r2SCAN+rVV10 gives YSn2TaN4 in C2/c a crystal density of 6.86 g/cm3, a decomposition energy ΔE_d (compound minus competing phases) of 300 meV/atom and a cohesive energy (E_coh) of 5.53 eV/atom. r2SCAN predicts that Ge2TaO6 in P-31m has a largest atom-resolved magnetic moment of 0.34 μB, a net magnetization of 0.00 T, an absolute DOS spin polarization at E_F of 0.00 % and an energy by which FM order is favored over the best competing order of -9 meV per magnetic atom. r2SCAN+rVV10 gives Cs2SnI4 in Cmce a first-stage gravimetric iodine release capacity of 28.4 %. r2SCAN gives the (112) HfNiSi surface in Pnma (spin-unpolarized) an E_vac − E_F of 4.3 eV. PBEsol gives LiV2O4 in Fd-3m a rigidity modulus of 70 GPa and a modulus of elasticity in tension of 182 GPa. HSE06 predicts that B6P in Cmcm has a calculated band gap of 3.9 eV. In experiments on B6P (R-3m), the band gap is 3.35 eV. r2SCAN predicts that HfCrSn2 in P4/nmm has a formation energy of -0.2 eV/atom. r2SCAN+U gives Al2V3O6 in Fddd a calculated band gap of 2.0 eV. r2SCAN gives CaF2 in P4/mmm a magnetization M of 0.0 μB/atom. r2SCAN predicts that MgFeGa in Cmcm has a crystal density of 5.37 g/cm3, a decomposition energy ΔE_d (compound minus competing phases) of 27 meV/atom, a cohesive energy (E_coh) of 3.19 eV/atom and an electronic DOS g(E_F) of 0.36 per eV per atom. r2SCAN predicts that CaSn(CO3)2 in P2_12_12 has a volume of 15 Å3/atom. r2SCAN+rVV10 predicts that Cu4Bi2O in P2_1/m has a formation energy of -0.2 eV/atom. r2SCAN+rVV10 gives NiRh4Bi5 in C2/c a magnetization M of 0.0 μB/atom. r2SCAN+U predicts that CoPtGa2O6 in C2/c has a magnetization M of 0.0 μB/atom. r2SCAN+U gives FeF4 in Fdd2 a formation energy of -2.1 eV/atom. r2SCAN+rVV10 predicts that RbNaCrSe2 in P21/m has a crystal density of 4.05 g/cm3, a decomposition energy ΔE_d (compound minus competing phases) of 79 meV/atom and a cohesive energy (E_coh) of 3.26 eV/atom. r2SCAN gives the (101) Na2CdSiO4 surface in I-42m a surface formation energy of 1.1 J/m^2. r2SCAN gives WMn5Al6Si6 in P4mm a rigidity modulus of 149 GPa and a modulus of elasticity in tension of 353 GPa. r2SCAN, of the electrons alone, at long wavelengths gives Mg2NbN3 in I4/m a n of 2.143 and a birefringence Δn of 0.057. r2SCAN predicts that the (010) surface of Mn5FeIr3 in Cmcm has a surface formation energy of 2.2 J/m^2. r2SCAN predicts that HfN2 in I4/mcm has an incompressibility of 295 GPa. r2SCAN gives SrLa2ZnO5 in Ccce a volume of 15 Å3/atom. r2SCAN+DMFT at 600 K with U = 6.4 eV, J = 0.82 eV and a fixed double counting gives NbWMn4 in P6_3mc (u: 6.4, j: 0.82, double counting: fixed, bands: r2scan, kelvin: 600) a magnetic-ion character at the poorer band edge in DMFT, set to 0 if gapless or if a wide band determines the gap of 0.00 %. r2SCAN+U predicts that BaCeCl5 in C2/c has a formation energy of -2.8 eV/atom.